DFT results

iridium oxide in P4₂/mnm, #136
functional: MACE-MPA-0 (machine-learned potential)
average volume per atom: 11.1 Å3/atom
observed: volume = 10.68 Å³/atom (diffraction)